Computed values

Task: estimate the r²SCAN+rVV10 result for POCl2F in P21/c.
Answer: mean Bader charge (P) 3.48 e, mean Bader charge (O) -1.46 e, mean Bader charge (Cl) -0.60 e and mean Bader charge (F) -0.82 e

Task: estimate the HSE result for C8H5FO4 in P21/m.
Answer: theoretical least direct gap 4.31 eV and theoretical band gap with spin-orbit coupling 4.10 eV

Task: estimate the r²SCAN+U result for NiV2O6 in P-31m (remark: Some of its fitted couplings may be false, so none of these values can be relied on).
Answer: Curie Weiss temperature -52 K
When NiV2O6 (P-1) is measured, the Curie-Weiss temperature is 6.8 K (for Ni, from a Curie–Weiss fit, on a polycrystal).

Task: estimate the r²SCAN result for Pt4AgB in C2/c.
Answer: states at the Fermi level 0.36 per eV per atom

Task: estimate the r²SCAN result for Li5PaSe5 in C2/m.
Answer: nearest neighbours (Li–Se) 2.56 Å and nearest neighbours (Pa–Se) 2.73 Å

Task: estimate the r²SCAN+rVV10 result for K2SeCl8 in C2/m.
Answer: hole mass (at 19° from the normal to the bc plane) 2.2 m_e, hole mass (along b) 2.4 m_e and hole mass (at 19° from c) 10 m_e

Task: estimate the r²SCAN result for Ti3AuCN in P-3m1.
Answer: volume 12.3 Å³/atom

Q: What does r²SCAN give for VFe2AlB4 in Pmmm?
A: The theoretical band gap is 0.00 eV.